Simulation summary

At the HSE03 level, the (1 0 0) surface of SrAu2SnS4 (I222, No. 23) (16.2 Å thick film) shows a theoretical band gap Eg of 1.81 eV. According to DFT-LDA, Mg2CdS2Se (Cmc21) has a theoretical band gap Eg of 2.00 eV. According to HISS, Ti4FeNi (Cmmm) has a theoretical band gap Eg of 0.00 eV. At the vdW-DF2 level, RbSe (P-62m) shows a theoretical band gap Eg of 0.63 eV. At the HSE level, the (1 1 0) surface of Ti3NbRu4 (P4/mmm, No. 123) (4.3 Å thick film) shows a theoretical band gap Eg of 0.00 eV. At the HSE level, AgSbSeS2 (Cm) shows a theoretical band gap Eg of 0.00 eV. According to r2SCAN+rVV10, the (10-10) surface of Nb2IrCo3 (P6_3/mmc, No. 194) (8.2 Å thick film) has a theoretical band gap Eg of 0.00 eV. According to HSE03, the (1 0 0) surface of Ti3Ag (P4/nmm, No. 129) (5.7 Å thick film) has a theoretical band gap Eg of 0.00 eV. At the PBEsol+SOC level, the (11-20) surface of BaPdAs (P-6m2, No. 187) (8.6 Å thick film) shows a theoretical band gap Eg of 0.00 eV. According to r²SCAN, the (0 1 0) surface of Zn2HfO4 (Pbam, No. 55) (4.8 Å thick film) has a theoretical band gap Eg of 3.42 eV. At the N12 level, NbWMo (I4mm) shows a theoretical band gap Eg of 0.00 eV. At the GGA-PBEsol level, gadolinium niobate (I4_1/amd, No. 141) shows a theoretical band gap Eg of 3.60 eV. Measurements on GdNbO4 (C2/c) find an optical gap of 4.93 eV (from a fit that allows for excitons, at an unstated temperature, by diffuse reflectance, on a powder). According to r2SCAN+rVV10, the (1 0 1) surface of Ti2Co2In (P4/mbm, No. 127) (10.7 Å thick film) has a theoretical band gap Eg of 0.00 eV. At the GGA-PBEsol level, the (0 1 0) surface of Ru2Co3Ni2 (Cm, No. 8) (3.6 Å thick film) shows a theoretical band gap Eg of 0.00 eV. According to HSE, ordered Si0.5Sn0.5 (P4_322, No. 95) has a theoretical band gap Eg of 0.52 eV. At the HSE level, the (1 1 0) surface of Nb5Ir4Pd (P4/mmm, No. 123) (8.0 Å thick film) shows a theoretical band gap Eg of 0.00 eV. At the GGA-PBEsol level, the (11-20) surface of TaVCrC2 (R3m, No. 160) (8.9 Å thick film) shows a theoretical band gap Eg of 0.00 eV. At the HSEsol level, Cs2ZrCl6 (Fm-3m) shows a theoretical band gap Eg of 5.03 eV. Experiment gives Cs2ZrCl6 (Fm-3m) an optical gap of 4.77 eV (nanostructure, UV-visible absorption onset). At the HSE12s level, the (11-20) surface of Fe2Co2Ni (R3m) (3.7 Å film) shows a theoretical band gap Eg of 0.00 eV. According to OFR2, the (0 1 0) surface of lithium platinate (C2/m, No. 12) (13.5 Å thick film) has a theoretical band gap Eg of 0.00 eV. Experimentally, bulk Li2PtO3 (C2/m) has a band gap of 2.3 eV (UV-visible reflectance). According to HSEsol, the (1 0 0) surface of Ti2RuCoSi2 (Pmn2_1, No. 31) (3.8 Å thick film) has a theoretical band gap Eg of 0.00 eV. At the WC level, RhAl3 (P6_3/mmc, No. 194) shows a theoretical band gap Eg of 0.00 eV. At the HISS level, V4AuC2S (P-6m2, No. 187) shows a theoretical band gap Eg of 0.00 eV. According to HSE, the (1 0 0) surface of InAl2P2As (I-4m2, No. 119) (8.0 Å thick film) has a theoretical band gap Eg of 1.89 eV. According to HSE06@PBE, ordered CdSe0.75S0.25 (P-43m, No. 215) has a theoretical band gap Eg of 1.53 eV. At the GGA-PBEsol level, α-titanium shows a theoretical band gap Eg of 0.00 eV. When it is measured, the band gap is 0 eV (a metal, no gap). According to PBEsol+SOC, Fe4Co5Al3 (Imm2, No. 44) has a theoretical band gap Eg of 0.00 eV. At the r2SCAN+D3(BJ)-ATM+SOC level, In3Ga2PSb4 (R3m, No. 160) shows a theoretical band gap Eg of 0.00 eV. At the HISS level, CaMg3Zn (P2_1/m, No. 11) shows a theoretical band gap Eg of 0.00 eV. At the HSE level, the (1 0 0) surface of ordered InP0.5As0.5 (Pca2_1, No. 29) (10.9 Å thick film) shows a theoretical band gap Eg of 1.09 eV. According to HSE, Pt2Co3Cu3 (C222) (remark: doubtful: the cell isn't fully relaxed) has a theoretical band gap Eg of 0.00 eV. At the WC level, ordered Nb2Se1.5S1.5 (Pm, No. 6) shows a theoretical band gap Eg of 0.00 eV.